{"formula": "Mo2SSe3", "sg": "#156", "xc": "PET-OMAD-S (machine-learned potential)", "remark": "doubtful: it includes the strain energy of another functional's geometry", "energy difference ΔE with respect to the P-6m2 ordered configuration [meV/atom]": -2.543}
{"formula": "SrIn2Al2", "sg": "#44", "xc": "DFT-PBEsol", "theoretical density [g/cm³]": 4.958, "nearest-neighbor distance averaged over all atoms [Å]": 2.859, "unit cell dimension a [Å]": 4.636, "cell length b [Å]": 4.647, "unit-cell parameter c [Å]": 11.54, "mean distance between the strontium site and the 16 closest atoms [Å]": 3.622}
{"formula": "WHf3O8", "sg": "#10", "xc": "PET-OMat-S (machine-learned potential)", "V/N [Å3/atom]": 12.6}
{"formula": "SnSiGe2", "sg": "P3m1", "case": "-2.4% uniaxial strain along [11-20]", "xc": "PET-MAD-S 1.6+D3(BJ) (machine-learned potential)", "strain energy per atom [meV/atom]": 4.066, "uniaxial normal stress (compression negative) [GPa]": -2.219}
{"formula": "TiSiC2", "sg": "P3m1", "xc": "PET-MAD-S 1.6 (machine-learned potential)", "bulk modulus B [GPa]": 184}
{"formula": "Sc2InGaN4", "sg": "P21/m", "xc": "DFT-PBEsol", "unit cell dimension a [Å]": 5.449, "cell length b [Å]": 3.153, "unit-cell parameter c [Å]": 10.46, "theoretical density [g/cm³]": 6.183, "nearest-neighbor distance averaged over all atoms [Å]": 2.194, "conventional unit cell angle β [°]": 98.95}
{"formula": "AgInI2", "case": "2D slab, uniaxial strain of -0.8% parallel to the shortest primitive vector", "xc": "MACE-MPA-0 (machine-learned potential)", "strain energy per atom [meV/atom]": 0.118, "uniaxial stress as force per unit width (positive for tension) [N/m]": -0.092}
{"formula": "Ti6IrAu", "sg": "#200", "xc": "PET-MAD-S 1.6 (machine-learned potential)", "V/N [Å3/atom]": 16.1}
{"formula": "InTe", "sg": "P-6m2", "case": "+0.75% biaxial strain in the (0001) plane", "experimental value": "unstrained InTe (I4/mcm): density 6.29 g/cm³ (298 K)", "xc": "PBE+D3(BJ)", "unit cell dimension a [Å]": 4.342, "unit-cell parameter c [Å]": 17.20, "theoretical density [g/cm³]": 5.735, "nearest-neighbor distance averaged over all atoms [Å]": 2.820, "min. Te–1NN distance [Å]": 2.858, "longest Te bond length in the first coordination shell [Å]": 2.861}
{"formula": "tetragonal zirconia", "case": "[001] axis strained uniaxially by +1.2%", "experimental value": "unstrained ZrO2 (tetragonal, P42/nmc): highest zone-centre phonon 648 cm⁻¹ (powder, Raman spectroscopy)", "xc": "MACE-MPA-0 (machine-learned potential)", "remark": "without LO-TO splitting", "top zone-centre optical mode [cm^-1]": 599}
{"formula": "LaAlY2O6", "sg": "#156", "xc": "DFT-PBE", "theoretical density [g/cm³]": 5.476, "nearest-neighbor distance averaged over all atoms [Å]": 2.195, "unit cell dimension a [Å]": 3.646, "unit-cell parameter c [Å]": 11.58, "mean distance between the aluminum site and the 4 closest atoms [Å]": 2.053}
{"formula": "ScHO2", "sg": "#36", "case": "at a pressure of 4 GPa", "xc": "r²SCAN+D3(BJ)", "frequency of the lowest Γ-point optical mode (negative values denote imaginary frequencies) [cm^-1]": 159.8}